Calculations on a neutral thallium vacancy (V_{Tl}) (7-fold site) in Cl2ITl3 (P-6m2, no. 187) (24-atom cell, from the pure elements) with PBE yield a formation enthalpy of 1.9 eV.
With optB88-vdW, we obtain for a neutral C-on-Si antisite in NbSiC2 (P63mc) (32-atom cell) an average DOS within approximately ±0.4 eV of the Fermi level of 0.344 states/eV per atom.
With r2SCAN, we obtain for Sn5SiC6 (P31m) a bulk elastic modulus of 150 GPa.
With PBE+D3(BJ), we obtain for a two-dimensional (2D) nanosheet of NbSe4W (Cm, no. 8) (1 layer) a mean NN distance of 2.550 Å, an out-of-plane distance between the outermost atoms of 3.433 Å, a length of lattice vector a of 3.362 Å and a b-axis lattice constant of 5.822 Å.
Calculations on BaKRbSr5 (Amm2, no. 38) with LDA yield an average DOS within approximately ±0.4 eV of the Fermi level of 0.949 states/eV per atom and a ΔE_mix vs. P-6m2 RbKBa6 and P-6m2 RbKSr6 of -0.664 meV atom⁻¹.
Calculations on the Pb3SSeTe(11-20) surface (P3m1, no. 156) (8.9 Å film) with HSE06@PBE yield an E_vac − E_VBM of 5.2 eV.
Calculations on a two-dimensional (2D) nanosheet of 3R-molybdenum(IV) selenide (2 layers) with PBE+D3(BJ) (remark: doubtful) yield a conduction band minimum below the vacuum level of 4.0 eV.
Calculations on Ba2HfO6Zr (P4/mmm, no. 123) with PW91 yield a cell volume per atom of 15 A^3/atom.
With LDA, we obtain for the AgLiS(1 0 0) surface (Cmcm, no. 63) (6.8 Å film) a calculated bandgap energy of 2.0 eV.
With PBEsol, we obtain for the ferrous selenide(10-10) surface (P6_3/mmc, no. 194) (9.7 Å film) an average DOS within approximately ±0.2 eV of the Fermi level of 1.108 states/eV per atom, a spin polarization ratio near the Fermi energy of -38.56 % and a maximum atom-resolved spin moment of 2.134 Bohr magnetons.
Calculations on the (010) surface of MoP2 (Cmc21) (22.5 Å film) with PBE yield an average DOS within approximately ±0.2 eV of the Fermi level of 0.226 states/eV per atom.
With SevenNet-l3i5 (machine-learned potential), we obtain for bismuth at the selenium position (Bi_{Se}) in CdK2O6Se2 (R-3m, no. 166) (1 in 8) a substitution energy of 1.4 eV.
With PBEsol, we obtain for a neutral hydrogen vacancy (V_{H}) in H4Li4Rh (I4/m, no. 87) (36-atom cell) an average DOS within approximately ±0.4 eV of the Fermi level of 0.141 states/eV per atom.
With PBE+D3, we obtain for Janus SSeSn (P3m1, no. 156) a calculated lowest direct band-gap energy E_dir of 1.136 eV.
Calculations on Ag2AuIn (F222, no. 22) with PBE (remark: doubtful: it includes the strain energy of another functional's geometry) yield a ΔE_mix vs. I4/mmm Au3In and I4/mmm Ag3In of -43.12 meV atom⁻¹.
Experimentally, YTaO4 (P2/c) has a volume of 12.21 Å³/atom (diffraction). Calculations on M'-YTaO4 (P2/c) with MACE-MPA-0 (machine-learned potential) yield a cell volume per atom of 13 A^3/atom.